Calculated properties

crystal	symmetry	case	method	remark	result	expt.
Lu2Si2O7	Fd-3m	-	DD-RSH-CAM	-	computed electronic band gap 8.80 eV	Lu2Si2O7 (C2/m): optical gap 7.15 eV (10 K, exciton peak in synchrotron VUV luminescence excitation)
ordered In0.2Ga0.2Al0.6P	Imm2	-	MACE-MPA-0+D3(BJ) (machine-learned potential)	without LO-TO splitting	highest optical phonon frequency at Γ 450 cm-1	-
ordered W0.5Mo0.5	Fd-3m	-	r2SCAN	doubtful	average v_F 4.961 10⁵ m/s	-
orthorhombic tridymite (SiO2)	C222_1	-	RS-DDH	-	computed lowest direct band-gap energy E_dir 10.18 eV	SiO2 (P42/mnm): optical gap 8.75 eV (single crystal, 290 K, optical absorption threshold)
AgTi4SiN2	P-6m2	-	HSE06	-	E_f -1.14 eV atom⁻¹	-
MnCaSi2O6	R-3	uniaxially strained by -1% along [11-20]	r2SCAN	without LO-TO splitting	highest optical phonon frequency at Γ 1086 cm-1	-
In7P2As2Sb3	I-4m2	-	PET-MAD-S 1.6 (machine-learned potential)	-	lowest zone-center optical phonon frequency (negative if imaginary) 32.28 cm-1; average lattice thermal conductivity at 300 K 9.963 W/m-K; κ_lat ⊥ c at 300 K 11.61 W/m-K; lattice thermal conductivity (κ_xx + κ_yy + κ_zz)/3 at 300 K with one isotope per element 9.993 W/m-K	-
TaLiO2	P6_3/mmc	-	LDA	doubtful	effective mass of electrons 2.07 m₀	-
Pb2Mn2Y	I4/mmm	-	HSE06	not the ground state	E_f -0.14 eV atom⁻¹	-
Li2H4O2BrI	Pmm2	uniaxially strained by -1% along [001]	r2SCAN	-	atomic volume 14.2 Å3/atom	-
La2Pd2PBiO2	P4mm	-	r2SCAN	-	lowest zone-center optical phonon frequency (negative if imaginary) 44.11 cm-1	-
NiAs-type MgSe	-	-	r²SCAN+SOC	-	atomic volume 20.6 Å3/atom	-